Computed values

Within PET-OMat-S+D3(BJ) (machine-learned potential), a neutral vacant K site (Va_K) (9-fold site) in K₄ZnAs₂ (potassium zinc arsenide) (No. 166) (28-atom cell, chemical potentials of the pure elements) is found to have a defect formation energy of 1.53 eV.
A neutral vacant Co site (Va_Co) in CoSbS (No. 198) (24-atom cell, chemical potentials of the pure elements) was studied in LAK (remark: doubtful: it includes the strain energy of another functional's geometry), where its defect formation energy equals 2.12 eV.
Within PBE, a (11-20)-oriented Nb₄CNS₂ surface (No. 164) (5.0 Å thick layer) is found to have a work function of 3.77 eV.
orthorhombic RhGe was studied in PBEsol, where its volume equals 14.9 Å³ per atom. Experimentally, RhGe (Pnma) has a volume of 15.01 Å³/atom (diffraction).
Within LDA (VWN), the (001) facet of TiN (titanium nitride) (10.6 Å thick layer) (remark: doubtful: it includes the strain energy of another functional's geometry) is found to have a surface energy of 1.82 J/m².
The (11-20) surface of SnGe (R-3m) (8.5 Å film, hydrogen-capped) was studied in LDA, where its distance between the film's outermost nuclei other than H equals 6.729 Å and its shortest distance between two atoms other than H equals 2.451 Å.
Within PBE, Al substituting for C in LiC (Immm) (1 in 16) is found to have a calculated gap between filled and empty levels of 0.090 eV.
Hf₂ZrS₄Se₂ (No. 12) was studied in PBE+D3(BJ), where its hole mass (harmonic mean over directions) equals 0.388 m_e.
Within WC, a (001)-oriented Ni surface (5.2 Å thick layer) is found to have a density of states within about 0.2 eV of the Fermi level of 1.613 states/eV per atom, a spin polarisation near the Fermi level of -76.88 % and a largest spin moment on one atom of 0.763 μB.
Within SCAN, a (010)-oriented intermetallic Co₂Ag₂Al₃ surface (No. 8) (7.1 Å thick layer) is found to have a work function of 4.25 eV.
Within PBE+D3(BJ), a sheet of Bi5SbSeTe8 (Cm) (1 layer) is found to have a mean distance to the nearest neighbour of 3.053 Å, a height between the outermost atoms of 7.550 Å, a lattice constant a of 4.305 Å and a lattice constant b of 22.41 Å.
Sn₂Ge₂SeTe₃ (No. 8) was studied in PET-OMat-S (machine-learned potential), where its volume equals 29.7 Å³ per atom.
Within HSE06, CaSnTe₂ (calcium tin telluride) (No. 123) is found to have a calculated band gap of 0.25 eV.
Within PBE, Zn substituting for In in a sheet of InGa3Se4 (1 in 4) is found to have a substitution energy of 0.61 eV.
Within PBE+D3, intermetallic AgAl (No. 187) is found to have a density of states within about 0.4 eV of the Fermi level of 0.278 states/eV per atom.
Within HSE06+D3(BJ), Sc substituting for Al in AlN (F-43m) (1 in 27) is found to have a calculated widest gap near the Fermi level of 4.531 eV and a calculated gap between filled and empty levels of 4.531 eV. In experiments on undoped AlN (zincblende, F-43m), the band gap is 5.4 eV (298 K).